Nb2WReSe8 (Pmm2) was studied in LDA, where its magnetic moment equals 0.0 μB/atom.
ilmenite-type NiTiO$_3$ (uniaxial strain ∥ [0001]: +1%) was studied in vdW-DF2, where its magnetic moment equals 0.4 μB/atom. When unstrained NiTiO3 (R-3) is measured, the saturation moment per atom is 0.446 μB (in a saturating field, 1.5 K, pulsed-field magnetisation).
Within LDA, TaFeTe2 (P3m1) (spins 120° spiral) is found to have a magnetic moment of 0.0 μB/atom.
Within LDA, CsCoCl3 (P63/mmc) (+2.25% biaxial strain in the (0001) plane, other dimensions held) is found to have a magnetic moment of 0.6 μB/atom.
monoclinic Ca$_2$RuIrO$_6$ (C2/m, #12) was studied in r²SCAN+rVV10 (remark: doubtful: the run may have ended in a false, metastable or unconverged electronic or spin state), where its magnetic moment equals 0.2 μB/atom.
monoclinic HfMnAu$_6$ (C2/m, #12) (uniaxially strained by +3.6% along [010], zero transverse strain) was studied in HSE06, where its magnetic moment equals 0.6 μB/atom.
Within OFR2, tetragonal ScTiFe$_2$C (P4/mmm, #123) (in the unit cell of ScMnFe$_2$C) is found to have a magnetic moment of 0.0 μB/atom.
Within HSE06, orthorhombic Co$_2$InAg$_3$Cu$_4$ (Amm2, #38) is found to have a magnetic moment of 0.4 μB/atom.
B19 TiAu martensite (at p = 5 GPa) was studied in OFR2 (remark: doubtful), where its magnetic moment equals 0.5 μB/atom.
Within optB86b-vdW, monoclinic TaCo$_2$ (C2/m, #12) is found to have a magnetic moment of 0.0 μB/atom.
Within HSE06, TiFeO3 (R3c) is found to have a magnetic moment of 0.8 μB/atom.
trigonal Co$_6$PtGe$_4$ (P3m1, #156) was studied in MVS, where its magnetic moment equals 0.6 μB/atom.
Within PBEsol, tetragonal Mn$_2$IrRh$_2$PtAl$_2$ (P-4m2, #115) (P-4m2-type order, 33% pairs of dissimilar atoms) is found to have a magnetic moment of 1.1 μB/atom.
Within r2SCAN, FeCo5Ga4 (P4/mmm) is found to have a magnetic moment of 0.6 μB/atom.
Within SCAN+rVV10, trigonal Tm$_2$O$_2$Se (P-3m1, #164) (in the unit cell of Tm$_2$O$_2$S) is found to have a magnetic moment of 0.8 μB/atom.
Within optPBE-vdW, hexagonal Pt$_2$Co$_3$In$_3$ (P-62m, #189) is found to have a magnetic moment of 0.5 μB/atom.